At the r2SCAN level, a (001)-oriented Pd2Al surface in Pnma (11.7 Å film) shows a density of electronic states g(E) within roughly 0.2 eV on either side of the Fermi level of 0.395 states/eV per atom. According to PBEsol, Sb2Te2SeS in P-1 has a ΔH_f of -0.12 eV/atom. When bulk BaSi2 (phase not stated) is measured, the band gap is 1.3 eV (approximate value). At the MS1 level, a (010)-oriented BaSi2 surface in C2/m (6.3 Å film) shows a computed VBM–CBM gap of 0.00 eV. At the HISS level, a (001)-oriented Rb surface in I4/mmm (21.3 Å film) (remark: doubtful: it includes the strain energy of another functional's geometry) shows an E_surf of 0.09 J m-2. Measurements on CaRh2B2 (Fddd) find a volume of 14.29 Å³/atom (diffraction). At the r2SCAN level, CaRh2B2 in Fddd shows an average volume per atom of 14.4 Å³ per atom. According to optB88-vdW, BaMg6Ag2 in P4/mmm has a density of electronic states g(E) within roughly 0.4 eV on either side of the Fermi level of 0.508 states/eV per atom. According to PBEsol, a substitutional Sn impurity at the Pd site (11-fold site) in Pd2Ge in P31m (1 in 18) has a density of electronic states g(E) within roughly 0.4 eV on either side of the Fermi level of 0.243 states/eV per atom. According to HSE06, Lu3NiGa2In3 in P-62m (remark: doubtful: it includes the strain energy of another functional's geometry) has a ΔH_f of -0.63 eV/atom. At the r2SCAN+SOC level, neutral antisite Te on the Mo sublattice (site 3 of 4) in Mo4SSeTe6 in Cm (24-atom cell, from the pure elements) (remark: doubtful: it includes the strain energy of another functional's geometry) shows a ΔE_f of 3.93 eV. At the LDA level, neutral antisite Cu on the Tl sublattice in CuTl2PbN6O12 in Fmmm (44-atom cell, from the pure elements) (remark: doubtful: it includes the strain energy of another functional's geometry) shows a ΔE_f of 1.77 eV. At the BEEF-vdW level, a substitutional Sn impurity at the Si site (4-fold site) in Ce2Si7 in Cmmm (1 in 28) shows a density of electronic states g(E) within roughly 0.4 eV on either side of the Fermi level of 1.180 states/eV per atom. At the PBEsol level, a substitutional Li impurity at the Cu site in Cu2In2Sb in C2/m (1 in 12) (remark: doubtful) shows an energy of substitution of -0.85 eV. At the LDA level, a (10-10)-oriented Sn3BiTe4 surface in R-3m (6.6 Å film) (remark: doubtful: it includes the strain energy of another functional's geometry) shows an E_surf of 0.41 J m-2. At the HISS level, a (100)-oriented Nb2PdSi2 surface in P4/mbm (12.8 Å film) (remark: doubtful: it includes the strain energy of another functional's geometry) shows an E_surf of 2.62 J m-2. According to PET-OMAD-S (machine-learned potential), a neutral Pt vacancy in Pt2Pd5Al in Pbam (32-atom cell, from the pure elements) has a ΔE_f of 1.48 eV. According to HSE06, KNaO in Cmmm has an alloy formation enthalpy from the P42/mnm parent compounds K2O and Na2O of 15.84 meV/atom. At the PBEsol level, FePt4Zn in P4/mmm shows an elastic stiffness coefficient c13 of 187.0 GPa, an elastic stiffness coefficient c33 of 316.7 GPa, an elastic stiffness coefficient c44 of 96.82 GPa, a maximum site-projected spin moment of 2.969 μ_B, a Poisson's ratio (Hill) of 0.336 and a longitudinal wave velocity of the polycrystalline aggregate of 4.501 km/s. According to PBEsol, a (001)-oriented CaIn3Bi2 surface in C2/c (13.4 Å film) (remark: doubtful) has a density of electronic states g(E) within roughly 0.2 eV on either side of the Fermi level of 0.456 states/eV per atom. At the HSE06 level, a (10-10)-oriented Pd5Zn surface in P-62m (16.3 Å film) shows a density of electronic states g(E) within roughly 0.2 eV on either side of the Fermi level of 0.857 states/eV per atom. At the vdW-DF2 level, a (11-20)-oriented Ti4GeC2Bi surface in P-6m2 (7.9 Å film) (remark: doubtful) shows a density of electronic states g(E) within roughly 0.2 eV on either side of the Fermi level of 0.650 states/eV per atom. At the HSE06 level, a substitutional Se impurity at the S site in RbTlS in P3m1 (1 in 9) shows an a of 4.391 angstrom, a cell parameter along the c axis of 6.393 angstrom, a ⟨d⟩ from the doped site to its 6 NNs of 3.211 angstrom and an atomic volume change ΔΩ/Ω_0 of 0.487 %. According to optB88-vdW, Si substituting for Ge (site 2 of 4) in Y3Mn2Ge7 in Cmmm (14.3% Si) has a density of electronic states g(E) within roughly 0.4 eV on either side of the Fermi level of 0.594 states/eV per atom. At the PET-OMat-S (machine-learned potential) level, Cd10S2Te3Se5 in Pm shows a Voigt–Reuss–Hill shear modulus of 14.81 GPa, a modulus of elasticity (Hill average) of 39.76 GPa, a highest phonon frequency at q = 0 for the cell used in the calculation of 253.5 1/cm, an alloy formation enthalpy from the Cm parent compounds Cd5STe4 and Cd5SSe4 of 7.413 meV/atom, a Poisson's ratio (Hill) of 0.342 and a longitudinal wave velocity of the polycrystalline aggregate of 3.420 km/s. At the PBEsol level, a substitutional Zn impurity at the In site in antiperovskite Ni3InN (1 in 8) shows an energy of substitution of -0.22 eV.